Calculated properties

We ran HSE06 on phosphorus on the tellurium site in a sheet of BiSbSe₂Te (1/7 substitution) (remark: doubtful) and found that its electron affinity is 5.89 eV. We ran PBE on 211 MAX phase AlCZr₂ (101̄0) (5.7-Å-thick slab) and found that its work function is 3.54 eV. When As₃GaIn₂ (100) (space group No. 44) (6.3-Å-thick slab) is calculated with PBEsol, the mean distance to the nearest neighbour is 2.517 Å, the distance between the film's outermost nuclei is 4.762 Å and the shortest distance between two atoms is 2.425 Å. When carbon on the nitrogen site (next to 1 Al and 3 B) in AlBN₂ (space group No. 156) (doped with 5.56% carbon and biaxially strained by -1% in the (0001) plane) is calculated with PBEsol (remark: doubtful), the net spin moment of the cell is 0.099 μB and the largest spin moment on one atom is 0.026 μB. We ran LDA on CuAu-type InMg (110) (6.9-Å-thick slab) and found that its work function is 4.08 eV. When MoB4 (space group Immm) is calculated with MACE-MPA-0 (machine-learned potential), the lowest optical phonon at the zone centre (negative if imaginary) is 281.7 cm⁻¹. When ordered Mg₀.₂₅Zn₀.₇₅O (010) (space group No. 38) (4.0-Å-thick slab) is calculated with PBE+D3(BJ) (remark: doubtful: it includes the strain energy of another functional's geometry), the surface energy is 2.85 J/m². We ran r2SCAN+SOC on Ga substituting for Cd in CdZn3Se4 (space group P-43m) (1 in 4) (remark: doubtful: it includes the strain energy of another functional's geometry) and found that its substitution energy is 1.38 eV. When a sheet of HfZrS2Se2 is calculated with HSE06, the electron affinity is 4.98 eV. When neutral lithium at an interstitial site in ordered TaBr₂.₅Cl₁.₅ (space group No. 8) (30-atom supercell) is calculated with r2SCAN+D3(BJ), the net spin moment of the cell is 1 μB and the largest spin moment on one atom is 0.155 μB. When scheelite GeHfO₄ (001) (7.9-Å-thick slab) is calculated with PBE, the surface energy is 0.92 J/m². When phosphorus on the germanium site (next to 3 Ge and 1 Si) in ordered Si₀.₅Ge₀.₅ (space group No. 8) (1/18 substitution) is calculated with PBEsol, the calculated widest gap near the Fermi level is 0.347 eV and the calculated gap between filled and empty levels is 0.000 eV. Experimentally, Si0.5Ge0.5 (alloy, amorphous) has an optical gap of 1.43 eV (film, hydrogenated a-Si,Ge:H, about 50 at.% Ge, magnetron sputtered, Tauc plot). We ran WC on ordered BaSe₀.₇₅S₁.₂₅ (space group No. 1) and found that its formation energy is -1.58 eV per atom. When neutral antisite niobium on the carbon sublattice (site 4 of 4) in C₄NbTa₂V (space group No. 25) (32-atom supercell) is calculated with r2SCAN, the density of states within about 0.4 eV of the Fermi level is 0.378 states/eV per atom. When c-Si is calculated with MS2, the volume is 20.1 Å³ per atom. Measurements on it find a volume of 20.02 Å³/atom (298 K, diffraction). We ran HSE06@PBE on phosphorus on the oxygen site (next to 1 Al and 2 Ga) in AlGaO₃ (space group No. 9) (1/24 substitution) (remark: doubtful) and found that its calculated widest gap near the Fermi level is 2.433 eV. Experiment gives AlGaO3 (alloy, R-3c) a band gap of 6.45 eV (film, XPS energy-loss onset). When the (11-20) surface of MgSiN2 (space group R3m) (9.2 Å film) is calculated with PBEsol, the mean distance to the nearest neighbour is 1.769 Å, the distance between the film's outermost nuclei is 8.342 Å and the shortest distance between two atoms is 1.630 Å. When BiS2 (space group C2/m) is calculated with PBEsol, the volume is 23.2 Å³ per atom. When a neutral P vacancy in zinc-blende InP (space group F-43m) (32-atom cell, P-rich) is calculated with PBEsol, the formation energy is 2.68 eV. When rocksalt OZn (110) (7.7-Å-thick slab) is calculated with PBE, the surface energy is 1.41 J/m². We ran PBEsol on As₂Ga₃Sb (100) (space group No. 5) (6.2-Å-thick slab) and found that its surface energy is 0.65 J/m². When a neutral vacant hafnium site in NaCl-type CHf (32-atom supercell) is calculated with PBE, the density of states within about 0.4 eV of the Fermi level is 0.252 states/eV per atom. We ran HSE06 on ordered PbS₀.₅Se₀.₅ (100) (space group No. 31) (8.6-Å-thick slab) and found that its electron affinity is 3.29 eV. When the (11-20) surface of CdZnTe2 (space group P3m1) (4.5 Å film) is calculated with PBE, the calculated band gap is 2.38 eV.